{"compound": "ZrMoGe(001)", "space_group": "Pnma", "system": "4.1 Å film", "method": "HSE12s", "density of states within about 0.2 eV of the Fermi level [states/eV per atom]": 0.872}
{"compound": "Sr2SbBr(11-20)", "space_group": "R-3m", "system": "7.1 Å film", "method": "HSE", "ionization potential [eV]": 3.76}
{"compound": "Ti4GaC2Se", "space_group": "P-6m2", "system": "Zr-on-Ti substitution (site 2 of 2), 1 in 16", "method": "GGA-PBEsol", "substitution energy [eV]": 0.04}
{"compound": "CsFeMo2O8", "space_group": "P-3", "system": "neutral interstitial Cu atom, 36-atom cell", "method": "DD-RSH-CAM", "remark": "not the ground state", "computed widest gap near the Fermi level [eV]": 2.699, "computed gap between filled and empty levels [eV]": 2.631, "net spin moment of the cell [μB]": 14, "largest spin moment on one atom [μB]": 4.428}
{"compound": "HgP2", "space_group": "Cm", "method": "PET-OMat-S (machine-learned potential)", "remark": "without LO-TO splitting", "highest zone-center phonon [cm-1]": 510}
{"compound": "EuAl2Ge2", "space_group": "P-3m1", "system": "(11-20) surface, 6.3 Å film", "method": "HSE", "computed band gap [eV]": 0.00}
{"compound": "Y6CoCu5(001)", "space_group": "Immm", "system": "21.6 Å film", "method": "HSE", "work function [eV]": 3.19}
{"compound": "ZrP", "space_group": "R3m", "system": "neutral P vacancy (site 2 of 2), 28-atom cell", "method": "GGA-PBEsol", "density of states within about 0.4 eV of the Fermi level [states/eV per atom]": 0.381}
{"compound": "CrFePd5Pt", "space_group": "Amm2", "method": "MS-PBEl", "magnetic moment [μB/atom]": 0.96}
{"compound": "YLu3As2SbBi", "space_group": "Pm", "method": "GGA-PBEsol", "formation energy [eV/atom]": -1.19}
{"compound": "HfCu4Al", "space_group": "F-43m", "system": "neutral Cu-on-Hf antisite, 48-atom cell", "method": "HSE", "density of states within about 0.4 eV of the Fermi level [states/eV per atom]": 0.278}
{"compound": "TiAg2Cu3Al4", "space_group": "Cm", "system": "neutral interstitial B atom, 30-atom cell, from the pure elements", "method": "r²SCAN", "remark": "doubtful: it includes the strain energy of another functional's geometry", "formation energy [eV]": 1.12}
{"compound": "Mn3ReO6", "space_group": "P21/c", "method": "r²SCAN", "remark": "not the ground state; doubtful: the run may have ended in a false, metastable or unconverged electronic or spin state", "lattice constant a [Å]": 5.130, "lattice constant b [Å]": 5.286, "lattice constant c [Å]": 9.042, "density [g/cm³]": 7.348, "mean distance to the nearest neighbour [Å]": 1.957, "shortest distance between two atoms [Å]": 1.904, "lab value": "a = 5.271 Å (single crystal, 120 K, single-crystal X-ray diffraction, on the paper's own axes)"}
{"compound": "Hf2Ti2VSe10", "space_group": "C2/m", "system": "sheet, 2 layers", "method": "r2SCAN+D3(BJ)", "density of states within about 0.2 eV of the Fermi level [states/eV per atom]": 0.263, "spin polarisation near the Fermi level [%]": 60.75, "largest spin moment on one atom [μB]": 1.443}
{"compound": "alpha-osmium tetraphosphide", "space_group": "P21/c", "system": "neutral P-site vacancy (next to 2 Os and 2 P), 30-atom cell", "method": "r²SCAN", "net spin moment of the cell [μB]": 0.979, "largest spin moment on one atom [μB]": 0.189}
{"compound": "LiScC2O6", "space_group": "R-3", "system": "neutral C-site vacancy, 30-atom cell", "method": "r²SCAN", "net spin moment of the cell [μB]": 2, "largest spin moment on one atom [μB]": 0.677}
{"compound": "Ba2Sr2Ca3", "space_group": "P-1", "system": "(100) surface, 7.7 Å film", "method": "SOGGA", "work function [eV]": 2.48}
{"compound": "Ga2AlP3", "space_group": "P3m1", "method": "DFT-LDA", "computed widest gap near the Fermi level [eV]": 1.377, "computed gap between filled and empty levels [eV]": 1.377}
{"compound": "Sr2NF", "space_group": "Fd-3m", "system": "(001) surface, 13.2 Å film", "method": "HSE", "surface energy [J/m2]": 0.49}
{"compound": "FePd2Au", "space_group": "P4/mmm", "method": "vdW-DF-cx", "density of states within about 0.2 eV of the Fermi level [states/eV per atom]": 0.672, "mean Fermi velocity [10⁵ m/s]": 4.827, "spin polarisation near the Fermi level [%]": -58.41, "largest spin moment on one atom [μB]": 2.991}
{"compound": "Zr2Ti3Ge4(010)", "space_group": "P21/c", "system": "10.3 Å film", "method": "DFT-LDA", "remark": "doubtful: it includes the strain energy of another functional's geometry", "surface energy [J/m2]": 2.41}
{"compound": "Y4Ga2Sn3Ge", "space_group": "Cm", "method": "GGA-PBEsol", "bulk modulus [GPa]": 72}
{"compound": "RuZnO4(001)", "space_group": "P2/c", "system": "10.0 Å film", "method": "PBEsol+DMFT", "largest lasting moment of a d shell in the paramagnet [μB]": 0.846, "largest instantaneous moment of a d shell [μB]": 1.815}
{"compound": "Sr2SiO4 (distrontium silicate)", "space_group": "P21/m", "method": "SevenNet-l3i5 (machine-learned potential)", "shear modulus (Hill average) [GPa]": 22.67, "Young's modulus (Hill average) [GPa]": 60.55, "Poisson's ratio (Hill average)": 0.335, "longitudinal speed of sound in a polycrystal [km/s]": 4.708, "transverse speed of sound in a polycrystal [km/s]": 2.343, "elastic Debye temperature [K]": 314.9}